DFT results

Formula	Symmetry	Case	observed	Theory	Remark	Electron affinity (EA) [eV]
Sr2MgH6	P-3m1	(10-10) face, film thickness 14.1 Å	-	DFT (PBEsol)	-	1.2
rock-salt AgCl	Fm-3m	(001) face, film thickness 21.8 Å	AgCl (Fm-3m): electron affinity = 3 eV	DFT (r2SCAN)	-	4.2
Zn2SSe	R3m	(11-20) surface, 4.0 Å film	-	revPBE+D3(BJ)	-	3.2
3R-WS2	-	2D slab, 5L	-	vdW-DF-cx	doubtful	4.3
In2PAs	P213	(001) surface, 11.1 Å film	-	DFT (PBE)	-	4.4
SnSi5	Imm2	(010) face, H-terminated 11.9 Å slab	-	DFT (r2SCAN)	-	3.6
beta-Si3N4	P63/m	(0001) surface, 4.4 Å film	Si3N4 (amorphous): electron affinity = 2.1 eV	DFT (r2SCAN)	-	4.3
PdF4	I41md	(110) face, film thickness 9.3 Å	-	DFT (r2SCAN)	-	8.9
SiGe	Pmma	(100) face, H-terminated 4.0 Å slab	-	HSE06@PBE	-	2.6
KYS2	R-3m	(11-20) surface, 6.1 Å film	-	DFT (PBE)	-	2.5
wurtzite CuCl	P63mc	(10-10) face, film thickness 13.2 Å	-	DFT (PBE)	-	4.3
chalcopyrite CuAlSe2	-	(110) face, film thickness 6.0 Å	-	DFT (PBE)	-	4.7
orthorhombic GeS	Pnma	2D slab, 3L	GeS (Pnma): electron affinity = 4.11 eV (photoemission ionisation energy minus band gap)	DFT (r2SCAN)	-	3.5
Ge2SSe	Pmc21	2D slab, 2L	-	HSE06@PBE	doubtful	3.2
Al5InSb6	P31m	(10-10) surface, 19.6 Å film	-	hybrid DFT (HSE06)	-	3.7
Al2Si2O7	C2/c	(001) face, film thickness 8.8 Å	-	DFT (PBEsol)	-	2.2
PtS2	-	neutral V_Pt in a sheet, with +2% equibiaxial in-plane strain applied to a 36-atom cell	-	DFT (PBE)	-	4.9
Sb4S5Se	Cm	sheet, 2 layers	-	revPBE+D3(BJ)	doubtful	4.5
hexagonal ZnSe	-	(11-20) face, film thickness 6.1 Å	ZnSe (F-43m): electron affinity = 4.09 eV (300 K)	DFT (PBE)	-	3.7
Janus SnSSe	P3m1	2D slab, 3L	-	HSE06@PBE	doubtful	4.8
CsSbF6	R-3	(11-20) face, film thickness 3.8 Å	-	HSE06@PBE	-	3.1
HfPtS4	P2/m	2D slab, 3L	-	hybrid DFT (HSE06)	doubtful: the cells may differ in a second way, such as a distortion that only some of them made, so their differences needn't come from the stated change	5.0
zinc-blende BP	F-43m	(110) face, film thickness 8.0 Å	-	WC	-	5.0
KHgSb	P63/mmc	(11-20) surface, 9.6 Å film	-	DFT (PBE)	-	3.1